Computed values

When the (010) surface of Fe5NiAl6 [Cmmm] (6.0 Å film) is calculated with HSE06 hybrid DFT (remark: doubtful), the WF is 4.67 eV.
We ran optB88-vdW on the (100) surface of SrPd2Ge2 [I4/mmm] (6.6 Å film) and found that its WF is 3.78 eV.
When a slab model of the (100) surface of Pd4Si4Sr (film thickness ~8 Å, plane indexed on the ordered lattice, Pt replacing the outermost Pd atoms) is calculated with HSE12s+SOC, the WF is 4.44 eV.
When the (010) surface of Y3CoTe [P21/m] (9.7 Å film) is calculated with DFT (PBEsol), the WF is 3.10 eV.
We ran r2SCAN meta-GGA on orthorhombic AsNiS(010) surface [Pca21, no. 29] (film 11.2 angstroms in thickness) (remark: doubtful: a label or description may not fit the structure that was computed) and found that its WF is 5.00 eV.
We ran r2SCAN meta-GGA on hexagonal KSbSr(10-10) surface [P63/mmc, no. 194] (film 5.0 angstroms in thickness) and found that its WF is 3.30 eV.
We ran DFT (PBEsol) on orthorhombic B3NTi3(001) surface [Cmcm, no. 63] (film 4.5 angstroms in thickness) and found that its WF is 3.87 eV.
We ran r2SCAN meta-GGA on orthorhombic EuIrSn2(001) surface [Cmcm, no. 63] (film 11.2 angstroms in thickness) and found that its WF is 4.02 eV.
In experiments on Fe (Im-3m), the work function is 4.7 eV (approximate value, photoelectric). We ran BEEF-vdW on the (0001) surface of Fe [R-3m] (19.3 Å film) and found that its WF is 5.33 eV.
We ran rMS-RPBEl on a slab model of the (10-10) surface of InLaPdPt (t ≈ 8 Å, outermost La atoms replaced with Lu) and found that its WF is 3.75 eV.
When hexagonal C2InSnTi4(11-20) surface [P-6m2, no. 187] (film 7.8 angstroms in thickness) is calculated with SG4, the WF is 3.45 eV.
When rhombohedral Co6NbTa6(10-11) surface [R-3m, no. 166] (film 12.6 angstroms in thickness) is calculated with DFT (PBEsol), the WF is 4.35 eV.
Measurements on FeSi2 (Cmce) find a work function of 4.7 eV (film, ultraviolet photoelectron spectroscopy). We ran TM on tetragonal FeSi2(001) surface (film 15.3 angstroms in thickness) and found that its WF is 5.54 eV.
When hexagonal AuCu5(10-10) surface [P-62m, no. 189] (film 11.7 angstroms in thickness) is calculated with DFT (PBEsol), the WF is 4.50 eV.
When hexagonal CGaV2(10-10) surface [P63/mmc, no. 194] (film 7.5 angstroms in thickness) is calculated with rev-vdW-DF2, the WF is 4.29 eV.
When a 2D slab of monoclinic Nb2Te6Zr [C2/m, no. 12] (N = 2 layers) is calculated with r2SCAN+rVV10, the WF is 4.93 eV.
We ran DFT-LDA on a slab model of the (100) surface of In3Ru (ca. 7 Å thick) (remark: doubtful) and found that its WF is 4.05 eV.
When Si at the Sb position in a sheet of Bi4Sb2SeTe8 (1/4 substitution) is calculated with r2SCAN meta-GGA, the WF is 5.02 eV.
When hexagonal Ga5PtSc3(10-10) surface [P-62m, no. 189] (film 22.9 angstroms in thickness) is calculated with DFT (PBEsol), the WF is 3.78 eV.
When monoclinic CaLaO4(010) surface [Cm, no. 8] (film 6.0 angstroms in thickness) is calculated with AM05, the WF is 4.06 eV.
When the (100) surface of Mg2PtAg3O6 [C2/m] (7.6 Å film) is calculated with mBEEF, the WF is 5.75 eV.
We ran HISS+SOC on a slab model of the (11-20) surface of AsPtSr (thickness: approx. 11 Å, indexing: ordered cell) and found that its WF is 3.96 eV.
We ran HISS on the (010) surface of CoCu3 [C2/m] (7.4 Å film) and found that its WF is 4.24 eV.
When L12 Mn3Sb(111) surface (film 6.5 angstroms in thickness) is calculated with DFT (PBEsol), the WF is 4.29 eV.